First-principles data

At the PBEsol level, Cr₂HfZrTa₂C₆ (Pmn2₁) (superlattice with 2/2 periodicity) (remark: not the ground state) shows a volume of 10.8 Å³/atom.
According to SevenNet-0 (machine-learned potential), PdCuTe4 (P2/m) has a volume of 25.3 Å³/atom.
According to r²SCAN, the V-Ru-Pt compound V₂RuPt (Pmmm) (superlattice with 3/3 periodicity) has a volume of 13.8 Å³/atom.
According to r2SCAN-L, the Rh-Au-Cd compound RhAuCd₄ (P4/mmm) has a volume of 22.7 Å³/atom.
According to PBEsol, Co2ZrSi2 (I4/mmm) has a volume of 13.2 Å³/atom.
At the BLYP level, the Rh-Ag compound Rh₂Ag (P-3m1) shows a volume of 16.1 Å³/atom.
According to HSE12s, Ce₂IrPtSi₂ (cerium iridium platinum silicide) (Imm2) (superlattice with 1/1 periodicity) has a volume of 19.8 Å³/atom.
According to PET-OMat-S (machine-learned potential), tetragonal GeP has a volume of 18.3 Å³/atom. Experiment gives GeP (C2/m) a volume of 20.75 Å³/atom (90 K, diffraction).